Simulation summary

SnC (P63mc), started as P63mc (form 2) by DFT-PBE → formation energy 0.75 eV/atom
Cd₅MgS₆ (P31m), uniaxially strained by +3% along [0001], zero transverse strain by DFT-r2SCAN → hole mass (harmonic mean over directions) 0.483 m_e, energy relative to the unstrained cell 5.917 meV/atom, uniaxial stress, positive in tension 2.771 GPa
alpha-Sn (Fd-3m) by DFT-PBEsol → shear modulus (Hill average) 22.29 GPa, Young's modulus (Hill average) 56.81 GPa, elastic constant C11 62.55 GPa, elastic constant C12 31.64 GPa, elastic constant C44 28.49 GPa, Poisson's ratio (Hill average) 0.274 [measured: C11 69 GPa (cubic, single crystal), C12 29.3 GPa (gray tin, 300 K), C44 32 GPa (inelastic neutron scattering data); Sn (I41/amd): shear modulus 20.8 GPa, Young's modulus 44.3 GPa (tensile), Poisson's ratio 0.36]
Ti3ReS8 (Pmm2) by DFT-PBE (remark: doubtful: it includes the strain energy of another functional's geometry) → formation energy -0.98 eV/atom
HfO₈Si₂Zr (I-4m2), external pressure of 12 GPa by DFT-r2SCAN → volume 10.4 Å³/atom
Ta2WC3 (I4/mmm) by optB88-vdW → density of states within about 0.2 eV of the Fermi level 0.388 states/eV per atom
Al₃GaN₆Sc₂ (P4mm) by revPBE (remark: doubtful: it includes the strain energy of another functional's geometry) → formation energy -1.21 eV/atom
TaW2MoSe8 (Pmm2), +2% biaxial strain in the (010) plane by GFN1-xTB (tight binding) → density of states within about 0.4 eV of the Fermi level 0.288 states/eV per atom, energy relative to the unstrained cell 8.445 meV/atom, mean in-plane stress, positive in tension 3.476 GPa
Mg₂N₄SiSn (I-4) by DFT-PBE → electron effective mass 0.25 m_e
rutile-type iron difluoride, (001) in-plane biaxial strain of -1% by rSCAN → magnetic moment 0.00 μB/atom [measured: FeF2 (amorphous): saturation moment per atom 1.3 μB (film, approximate; saturated at high field, below 21 K, magnetization)]
Mg₂O₃Zn (I4/mmm), (001) in-plane biaxial strain of -1.6% by DFT-PBEsol → lowest optical phonon at the zone centre (negative if imaginary) 164.8 cm⁻¹, mean electronic relative permittivity 3.805, long-wavelength refractive index (mean over directions) 1.951, birefringence (extraordinary less ordinary index) -0.009
Ga₅TiV (Pmc2₁), (010) in-plane biaxial strain of +2% by DFT-PBE → density of states within about 0.4 eV of the Fermi level 0.534 states/eV per atom, energy relative to the unstrained cell 8.753 meV/atom, mean in-plane stress, positive in tension 4.276 GPa
FeB-type HfSi (Pnma), +2% uniaxial strain along [100] by DFT-r2SCAN → lattice constant a 6.999 Å, lattice constant b 3.740 Å, lattice constant c 5.205 Å, density 10.07 g/cm³, mean distance to the nearest neighbour 2.570 Å, shortest distance from Hf to its first shell of neighbours 2.694 Å [measured: HfSi (Pnma): a = 6.889, b = 3.772, c = 5.223 Å (diffraction, on the paper's own axes); unstrained HfSi (FeB type, Pnma): density 10.27 g/cm³]
wurtzite carborundum, (0001) in-plane biaxial strain of -0.75% by CHGNet 0.3.0 (machine-learned potential) → volume 10.4 Å³/atom [measured: unstrained SiC (P63mc): volume 10.34 Å³/atom (diffraction)]
HfSe₂Te₂Ti, sheet, keeping the HfZrSe₂Te₂ lattice by DFT-PBE → work function 4.95 eV
aluminium orthophosphate (I-4), (001) in-plane biaxial strain of +2% by DFT-PBEsol → calculated smallest direct gap 5.686 eV
SSeZr, sheet by DFT-PBEsol → electron affinity 5.27 eV
Ni₂SiV (Fm-3m) by optB86b-vdW → density of states within about 0.2 eV of the Fermi level 0.851 states/eV per atom, mean Fermi velocity 2.739 10⁵ m/s
Li8GeO6 (P63cm), +0.5% uniaxial strain along [1-100] by DFT-PBEsol → electron effective mass 0.61 m_e
BCo₂Pd (Pnma) by SCAN → density of states within about 0.4 eV of the Fermi level 0.568 states/eV per atom, spin polarisation near the Fermi level -46.70 %, largest spin moment on one atom 1.536 μB
ordered Cd₀.₇₅Zn₀.₂₅F₂ (Cmmm) by DFT-PBEsol → calculated smallest direct gap 2.726 eV
Co₂PtSi₄Ti (Pm), uniaxially strained by -3% along [100], zero transverse strain by PET-OMat-S (machine-learned potential) → energy relative to the unstrained cell 10.94 meV/atom, uniaxial stress, positive in tension -8.860 GPa
hafnium germanate (P-4m2) by SevenNet-l3i5 (machine-learned potential) → formation energy -2.34 eV/atom
WMo3S4Se4 (P3m1) by HSE06@PBE → calculated smallest direct gap 1.183 eV
CoGeIrSi (P2₁), +1.5% strain applied along the [100] axis by DFT-PBE → volume 13.4 Å³/atom
S₄TiV (P-3m1) by PBE+D3(BJ) (remark: without LO-TO splitting) → highest zone-center phonon 424 cm-1
rhombohedral perovskite AlBiO₃ by DFT-PBEsol → formation energy -2.16 eV/atom
wurtzite AlAs (P63mc), +1.5% biaxial strain in the (0001) plane by GFN1-xTB (tight binding) → volume 22.2 Å³/atom [measured: unstrained AlAs (F-43m): volume 22.67 Å³/atom (diffraction)]
Re₃S₄Se₄W, sheet by DFT (LDA) → density of states within about 0.2 eV of the Fermi level 0.339 states/eV per atom
double perovskite tricalcium tungstate, (001) in-plane biaxial strain of +1.6% by HSE06@PBE → calculated smallest direct gap 5.045 eV
CNNbW (Pm) by DFT-r2SCAN → mean distance from the W site to its 4 nearest neighbours 2.099 Å
AlIn₂N₅Sc₂ (R3m) by LAK → electron effective mass 0.51 m_e